First-principles data

Formula	Space group	Case	Method	Calculated band gap [eV]	experimental value
Ba3In2O5Se	P4/mmm	-	r²SCAN0	2.5	-
monoclinic ScZrFeSiGe	Cm, monoclinic	-	HSE12s	0.0	-
Rh2ZnGe	P4/mmm	(110) surface, 6.4 Å film	BEEF-vdW	0.0	-
RuPt5	P4/mmm	-	HSEsol	0.0	-
tetragonal ZrVNi4Ga2	P4/mmm, tetragonal	-	AM05	0.0	-
(110)-oriented cubic Nb3Rh surface	Fm-3m, cubic	6.8 Å film	BEEF-vdW	0.0	bulk Nb3Rh (Pm-3n): band gap = 0 eV (a metal, no gap)
rhombohedral La3Mn2Sb3O14	R-3m, rhombohedral	-	PBEsol+DMFT	2.3	-
Au2Cu2Sn	P4/mbm	-	PBEsol	0.0	-
GeSiO4	P21/c	(001) surface, 9.4 Å film	PBEsol	2.5	-
monoclinic Ag2InGaGeO6	C2, monoclinic	-	HSE06	2.2	-
LaScCu4	P6/mmm	-	r2SCAN	0.0	-
(110)-oriented orthorhombic AuAgCu2 surface	Pmmm, orthorhombic	6.6 Å film	HSE06	0.0	-
(010)-oriented monoclinic Sn6SSe5 surface	C2/m, monoclinic	6.3 Å film	r2SCAN	0.0	-
La2Si2O7	P43212	-	r²SCAN+D3(BJ)-ATM	5.0	-
rhombohedral Sr2PAt	R-3m, rhombohedral	-	DD-PBE0	2.5	-
(100)-oriented orthorhombic LaPtGa2Al surface	Imm2, orthorhombic	4.3 Å film	BEEF-vdW	0.0	-